Simulation summary

Crystal  Space group  System  Theory  Remark  Result  lab value
TiRuAl₂  F-43m  -  PBE  -  formation energy -0.55 eV/atom  -
half-Heusler ScNiSb  -  uniaxial strain ∥ [001]: +1.2%  WC  -  volume 18.5 Å³/atom  -
GaAl₂AsN₄  I-42m  -  AM05  -  volume 12.0 Å³/atom  -
BaMg₂Sb₂  P-3m1  -  PBEsol  -  lowest optical phonon at the zone centre (negative if imaginary) 69.81 cm⁻¹; mean lattice thermal conductivity at 300 K 6.228 W/(m K); lattice thermal conductivity across the c axis at 300 K 6.403 W/(m K); lattice thermal conductivity along the c axis at 300 K 5.876 W/(m K); mean lattice thermal conductivity at 300 K with a single isotope of each element 6.345 W/(m K)  -
delafossite CuAlO2  R-3m  -  PBEsol  -  elastic Debye temperature 621.1 K; elastic constant C11 301.6 GPa; elastic constant C12 77.30 GPa; elastic constant C13 96.45 GPa; elastic constant C33 583.0 GPa; elastic constant C44 39.36 GPa  -
C  Fd-3m  -0.8% (001) biaxial strain  GW (G₀W₀@PBE)  -  calculated band gap 5.39 eV  unstrained C (diamond, Fd-3m): band gap 5.5 eV (bulk)
cubic ZnS  -  -  Stillinger-Weber (force field)  -  volume 19.7 Å³/atom  volume 20.51 Å³/atom (diffraction)
L12 Ni₃Si  -  -  PBE  -  mean Fermi velocity 1.660 10⁵ m/s  -
HfTi₂NbN₄  P-6m2  -  PET-OMAD-S (machine-learned potential)  -  elastic constant C44 116.8 GPa; Poisson's ratio (Hill average) 0.267; longitudinal speed of sound in a polycrystal 7.176 km/s; transverse speed of sound in a polycrystal 4.045 km/s; elastic Debye temperature 619.7 K  -
SiGe  Pmma  -1.5% (001) biaxial strain  PBE  -  energy relative to the unstrained cell 4.644 meV/atom; mean in-plane stress, positive in tension -2.265 GPa  -
NbCu₃  Pm-3m  -  PBEsol  -  formation energy 0.36 eV/atom  -
rock salt SrS  -  -  PBE  without LO-TO splitting  highest zone-center phonon frequency 173 cm-1  zone-centre TO phonon 194 cm⁻¹ (NaCl type)
half-Heusler CaAuBi  -  -  PET-OMAD-S (machine-learned potential)  -  formation energy -0.74 eV/atom  -
GaAlN₂  R3m  uniaxial strain ∥ [1-100]: +0.5%  PBE  -  energy relative to the unstrained cell 0.252 meV/atom; uniaxial stress, positive in tension 1.441 GPa  -
B3 BeSe  -  uniaxial strain ∥ [110]: +2.4%  GW (G₀W₀@PBE)  -  calculated band gap 3.57 eV  unstrained BeSe (F-43m): band gap 4.0 eV
Al  -  uniaxial strain ∥ [001]: +1%  PET-OMAD-S (machine-learned potential)  -  energy relative to the unstrained cell 0.398 meV/atom; uniaxial stress, positive in tension 0.808 GPa  -
Rb₂IBr  P4/mmm  -  optB88-vdW  -  volume 45.5 Å³/atom  -
CuAu-ordered GaAlAs₂  -  (110) biaxial strain, ε∥ = +2.4%, ε⊥ = 0  RPBE  -  energy relative to the unstrained cell 11.83 meV/atom; mean in-plane stress, positive in tension 3.011 GPa  -
fluorite-type SrCl₂  Fm-3m  pressure: 1.5 GPa  GW (G₀W₀@LDA)  doubtful: the step to a band edge, which was taken from another method's bands, may not hold here  calculated band gap 7.80 eV  SrCl2 (Fm-3m) at ambient pressure: band gap 7.5 eV (Cl K and L2)
Ta₂AsP  P-6m2  -  PET-MAD-S 1.6 (machine-learned potential)  -  bulk modulus 164 GPa  -
vacancy-ordered double perovskite Cs₂SnCl₆  Fm-3m  +1% (001) biaxial strain  PBEsol  -  energy relative to the unstrained cell 0.188 meV/atom; mean in-plane stress, positive in tension 0.166 GPa  -
ZrC₂  P6/mmm  in the ZrB₂ lattice  r²SCAN  -  density of states within about 0.2 eV of the Fermi level 0.307 states/eV per atom; mean Fermi velocity 8.365 10⁵ m/s  -
Mg₂Ni₃B  R-3m  -  SevenNet-0 (machine-learned potential)  -  bulk modulus 144 GPa  -
LiZnP  F-43m  -  PBEsol  -  lowest optical phonon at the zone centre (negative if imaginary) 236.9 cm⁻¹  -
B2 CoAl  Pm-3m  -  LAK  doubtful  density of states within about 0.4 eV of the Fermi level 0.327 states/eV per atom  -
TiAg₂In  Fm-3m  -  PBEsol  -  formation energy -0.05 eV/atom  -
Ti₂Cd  I4/mmm  (001) biaxial strain, ε∥ = +1.6%, ε⊥ = 0  PBEsol  -  density of states within about 0.2 eV of the Fermi level 0.658 states/eV per atom; mean Fermi velocity 2.692 10⁵ m/s; Drude plasma energy (mean over directions) 3.125 eV; Drude plasma energy (along c) 3.059 eV; resistivity times mean free path, ρλ (mean over directions) 17.65 10⁻¹⁶ Ω m²; resistivity times mean free path, ρλ (in the basal plane) 15.48 10⁻¹⁶ Ω m²  -
rock salt BaS  -  -0.75% (111) biaxial strain  PBEsol  -  calculated smallest direct gap 2.097 eV  unstrained BaS (NaCl structure, Fm-3m): smallest direct gap 3.94 eV (2 K, at X)
TiMo₂B₆  R-3m  -  PBE  -  formation energy -0.58 eV/atom  -
Sr₂ZnN₂  I4/mmm  in the Ca₂ZnN₂ lattice  TPSS  -  hole mass (harmonic mean over directions) 0.611 m_e  -
NiAs-type NiSe  -  -  vdW-DF2  -  volume 17.9 Å³/atom  volume 15.51 Å³/atom (diffraction)
rock-salt SrO  Fm-3m  -  PBEsol  -  density 5.085 g/cm³; mean distance to the nearest neighbour 2.567 Å; lattice constant a 5.134 Å; mean distance from the Sr site to its 6 nearest neighbours 2.567 Å  density 5.1 g/cm³ (cubic, 298 K), a = 5.16 Å (cubic)